- thallium silver selenide (TlAg3Se2) [C2/m], under biaxial strain of -0.8% in the (001) plane: r2SCAN meta-GGA calculated direct gap Eg,dir 0.745 eV
- WMoS4, sheet, +1.5% uniaxial strain in its plane, at right angles to a shortest lattice vector, other dimensions held: DFT (PBEsol) calculated direct gap Eg,dir 1.745 eV
- Li4C2PN3 [Amm2], under uniaxial strain of -1.2% in the [001] direction: RPBE calculated direct gap Eg,dir 2.500 eV
- ordered MoS1.75Se0.25 [Pm], under uniaxial strain of +1.5% in the [010] direction: GFN1-xTB (tight binding) (remark: doubtful: it relaxed to a cell whose proportions differ from the given one's by over 8%) calculated direct gap Eg,dir 1.051 eV
- WSeS [P-6m2]: HSE06@PBE calculated direct gap Eg,dir 2.068 eV [experiment: WSeS (alloy, P63/mmc): optical gap = 1.77 eV (1 layer, micro-photoluminescence peak)]
- potassium niobium oxide (K3NbO8) [I-42m]: DFT (PBE) calculated direct gap Eg,dir 2.938 eV
- In6Ga2Se5S3 [Pm], -1.6% biaxial strain in the (001) plane: HSE06@PBE calculated direct gap Eg,dir 1.567 eV
- indium aluminum oxide (InAlO3) [C2/m], under uniaxial strain of +4.5% in the [001] direction: WC calculated direct gap Eg,dir 2.335 eV
- In3GaSe3S [P3m1], (0001) plane strained biaxially by +1%, remaining dimensions unchanged: GLLB-SC calculated direct gap Eg,dir 0.891 eV
- stannite-type Cu2ZnSnS4: optB88-vdW (remark: doubtful: the gap is so narrow that the bands may be crossed or inverted) calculated direct gap Eg,dir 0.039 eV
- SiO2 [P6222], +1.5% shear strain between [11-20] and [1-100]: DFT (PBE) calculated direct gap Eg,dir 5.745 eV [experiment: unstrained SiO2 (P42/mnm): optical gap = 8.75 eV (single crystal, 290 K, optical absorption threshold)]
- GeSi2N4 [Pm], under uniaxial strain of -3% in the [100] direction: HSE06@PBE calculated direct gap Eg,dir 5.371 eV
- bismuth tantalum fluoride (BiTaF8) [Cmmm]: PBE0@PBE calculated direct gap Eg,dir 5.788 eV
- BN [Fm-3m]: GW (G₀W₀@PBE) calculated direct gap Eg,dir 6.838 eV [experiment: BN (hexagonal (h-BN), P63/mmc): smallest direct gap = 6.4 eV (film, 300 K, photocurrent spectroscopy)]
- Ag2PbGeTe4 [Ama2]: DFT (PBEsol) calculated direct gap Eg,dir 0.363 eV
- BiSbS3, freestanding sheet, uniaxial ΔL/L0 = +1.5% along the in-plane direction orthogonal to a shortest lattice vector: HSE06@PBE calculated direct gap Eg,dir 1.673 eV